Calculated properties

| Crystal | Space group | System | observed | Functional | Remark | Result |
|---|---|---|---|---|---|---|
| Ge1 Se4 Sn1 | - | Sb-on-Sn substitution in a sheet, 1 in every 4 substituted | - | HSE06 | - | calculated width of the largest electronic gap close to EF 0.528 eV; calculated HOMO-LUMO gap 0.000 eV |
| Cd1 F1 Ra1 Sb1 | P4/nmm | neutral vacant F site, supercell size: 32 atoms | - | DD-RSH-CAM | - | calculated width of the largest electronic gap close to EF 0.290 eV; max. atomic spin moment ms 0.057 μB |
| Bi2 O5 Sr2 | Pnma | Sb-on-Bi substitution (site 1 of 2), 1 in every 8 substituted | - | r2SCAN+rVV10 | - | calculated width of the largest electronic gap close to EF 2.466 eV; calculated HOMO-LUMO gap 2.466 eV |
| Al4 As3 Ga1 Sb2 | I-4m2 | Ge-on-Al substitution (site 1 of 2), 1 in every 20 substituted | - | HSE06 | - | calculated width of the largest electronic gap close to EF 1.123 eV; calculated HOMO-LUMO gap 0.000 eV |
| As1 Cd1 N1 Th1 | R-3m | S-on-N substitution, 1 in every 8 substituted | - | DD-r2SCANH | - | calculated width of the largest electronic gap close to EF 0.795 eV; calculated HOMO-LUMO gap 0.795 eV; net spin magnetic moment per cell 1 μB; max. atomic spin moment ms 0.059 μB |
| Cd6S2SeTe3 | P3m1 | neutral Cd vacancy (site 6 of 6), 36-atom cell | - | r2SCAN+rVV10 | doubtful: the moment doesn't fit the electron count, so bands are partly filled on this k-mesh | calculated width of the largest electronic gap close to EF 0.597 eV; calculated HOMO-LUMO gap 0.000 eV |
| Ge1 Se2 Sn1 | P3m1 | - | - | r2SCAN | - | calculated width of the largest electronic gap close to EF 0.284 eV; calculated HOMO-LUMO gap 0.284 eV |
| Al2 Ge1 N4 Zn1 | I-42m | B-on-Ge substitution, 1 in every 5 substituted | - | r2SCANh | - | calculated width of the largest electronic gap close to EF 3.670 eV; calculated HOMO-LUMO gap 0.000 eV; net spin magnetic moment per cell 1 μB; max. atomic spin moment ms 0.130 μB |
| Hg1 S4 Zn3 | Pmn21 | Cd-on-Zn substitution (site 1 of 2), 1 in every 12 substituted | - | DD-r2SCANH | - | calculated width of the largest electronic gap close to EF 2.717 eV; calculated HOMO-LUMO gap 2.717 eV |
| Cr1 Rb1 Se2 | R3m | neutral vacant Se site (site 2 of 2), supercell size: 28 atoms | - | PBEsol | - | calculated width of the largest electronic gap close to EF 0.395 eV; calculated HOMO-LUMO gap 0.000 eV |
| Se3 Te1 W2 | P-6m2 | neutral Te on the Se site (site 1 of 3), supercell size: 36 atoms | - | GW (G0W0@r2SCAN) | - | calculated width of the largest electronic gap close to EF 1.164 eV; calculated HOMO-LUMO gap 1.164 eV |
| Mo1 O2 Rb2 S2 | C2/c | W-on-Mo substitution, 1 in every 4 substituted | - | r2SCAN+D3(BJ) | - | calculated width of the largest electronic gap close to EF 2.419 eV; calculated HOMO-LUMO gap 2.419 eV |
| Ba1 O6 Se2 Sr1 | R-3 | neutral Se interstitial, supercell size: 30 atoms | - | r2SCAN+rVV10 | - | calculated width of the largest electronic gap close to EF 3.481 eV; calculated HOMO-LUMO gap 3.481 eV |
| Na3 S4 Ta1 | I-42m | Mg-on-Na substitution (site 1 of 2), 1 in every 15 substituted | - | r2SCAN | - | calculated width of the largest electronic gap close to EF 2.836 eV; calculated HOMO-LUMO gap 0.080 eV |
| Cd2B2O5 | P-1 | Zn substituting for Cd (site 2 of 2), 1 in 8 | - | HSE06 | - | calculated width of the largest electronic gap close to EF 4.454 eV; calculated HOMO-LUMO gap 4.454 eV |
| K1 Mg1 Si1 Te4 Tl1 | I222 | Se-on-Te substitution, 1 in every 16 substituted | - | B1WC | - | calculated width of the largest electronic gap close to EF 2.489 eV; calculated HOMO-LUMO gap 2.489 eV |
| CaMg6VO8 | P4/mmm | neutral Mg vacancy (site 1 of 3), 32-atom cell | - | HSE06 | doubtful | calculated width of the largest electronic gap close to EF 2.869 eV |
| epsilon-InSe | P-6m2 | - | band gap 1.31 eV (4 K, near-band-edge photoluminescence peak) | PBEsol | - | calculated width of the largest electronic gap close to EF 0.262 eV; calculated HOMO-LUMO gap 0.262 eV |
| SrCaNI | P63mc | - | - | HSE06 | - | calculated width of the largest electronic gap close to EF 3.084 eV; calculated HOMO-LUMO gap 3.084 eV |
| high-pressure clinoenstatite (MgSiO3) | C2/c | C substituting for Si, 25% C | undoped MgSiO3 (enstatite, Pbca): band gap 8.8 eV (300 K, normal-incidence specular reflectance) | HSE06 | - | calculated width of the largest electronic gap close to EF 6.367 eV; calculated HOMO-LUMO gap 6.367 eV |
| Ca1 O12 Sn4 Sr3 | Pm | neutral vacant O site (site 2 of 8), supercell size: 40 atoms | - | PBEsol0+SOC | - | calculated width of the largest electronic gap close to EF 2.445 eV; calculated HOMO-LUMO gap 2.445 eV |
| Be2 S3 Se2 Zn3 | R3m | neutral vacant Zn site (next to 3 S and 1 Se), supercell size: 70 atoms | - | r2SCAN+rVV10 | doubtful: the moment doesn't fit the electron count, so bands are partly filled on this k-mesh | calculated width of the largest electronic gap close to EF 2.722 eV; calculated HOMO-LUMO gap 0.000 eV |
| Rh1 Y1 Zn4 | F-43m | Sc-on-Y substitution, 1 in every 4 substituted | - | HSE06 | - | calculated width of the largest electronic gap close to EF 0.317 eV; calculated HOMO-LUMO gap 0.317 eV |
| SrIn2SnO6 | R3 | Ca substituting for Sr, 1 in 4 | - | mBEEF | - | calculated width of the largest electronic gap close to EF 2.156 eV; calculated HOMO-LUMO gap 2.156 eV |